DFT results

WAs2 (tungsten arsenide) (space group C2/m, #12) / PBEsol / elastic Debye temperature θ_D: 379.8 K
wurtzite InN (space group P63mc), +4.5% biaxial strain in the (0001) plane / PBEsol / elastic Debye temperature θ_D: 369.1 K; vs experiment: unstrained InN (P63mc): Debye temperature 660 K (calorimetric, fit over narrow temperature range, heat capacity Debye fit)
NiAs-type SnPt, at 4 GPa / PBEsol / elastic Debye temperature θ_D: 238.4 K
CsYTe2 (cesium yttrium telluride) (space group R-3m, #166) / LDA / elastic Debye temperature θ_D: 185.5 K
tetragonal TiPbO3 (space group P4mm, #99), +1.6% biaxial strain in the (001) plane / PBEsol / elastic Debye temperature θ_D: 348.2 K; vs experiment: unstrained TiPbO3 (P4mm): Debye temperature 337 K (polycrystal, calorimetric, specific heat)
GaBAs2 (space group P-4m2, #115) / PBEsol / elastic Debye temperature θ_D: 446.3 K
W-Ta-Pt compound WTa2Pt (space group P4/mmm, #123) / r²SCAN / elastic Debye temperature θ_D: 285.8 K
Ti-Ta-W compound TiTaW2 (space group P4mm, #99) / PBEsol / elastic Debye temperature θ_D: 293.4 K
GaAlNP (space group Pmm2) / PET-MAD-S 1.6 (machine-learned potential) / elastic Debye temperature θ_D: 571.4 K
InGaN2 (space group P-4m2) / PBEsol / elastic Debye temperature θ_D: 466.0 K
Ti-Nb-Mo-Rh compound TiNbMoRh (space group F-43m, #216) / PBEsol / elastic Debye temperature θ_D: 433.8 K
TaMo2 (space group P-3m1) / PBEsol / elastic Debye temperature θ_D: 380.1 K
ZrTaGe2 (zirconium tantalum germanide) (space group R-3m, #166) / r²SCAN / elastic Debye temperature θ_D: 337.5 K
InBN2 (space group P-4m2, #115) / PBEsol / elastic Debye temperature θ_D: 650.7 K
Nb-Ru-Rh-Al compound NbRuRhAl (space group P4mm, #99) / PBEsol / elastic Debye temperature θ_D: 432.1 K
Cd2MgS3 (cadmium magnesium sulfide) (space group Imm2, #44) / PBEsol / elastic Debye temperature θ_D: 245.1 K
In2BP2As (space group I-4m2, #119) / PBEsol / elastic Debye temperature θ_D: 307.7 K
L10 PdAg (space group P4/mmm) / PBEsol / elastic Debye temperature θ_D: 282.2 K
AlGaN2 (aluminum gallium nitride) (space group I-42d, #122) / PBEsol / elastic Debye temperature θ_D: 726.0 K
RuPdSi2 (ruthenium palladium silicide) (space group P4/mmm, #123) / PBEsol / elastic Debye temperature θ_D: 374.7 K
NbTa (space group Pm-3m) / r²SCAN / elastic Debye temperature θ_D: 253.0 K; vs experiment: NbTa (alloy, Im-3m): Debye temperature 260 K (calorimetric, low-temperature specific heat)
Ir-Cu-Al compound IrCuAl2 (space group P4/mmm, #123) / PBEsol / elastic Debye temperature θ_D: 307.7 K
BeZnS2 (beryllium zinc sulfide) (space group P-4m2, #115) / SCAN / elastic Debye temperature θ_D: 493.5 K
hexagonal NiS / PBEsol / elastic Debye temperature θ_D: 282.1 K; vs experiment: Debye temperature 373 K (calorimetric, low-temperature heat capacity)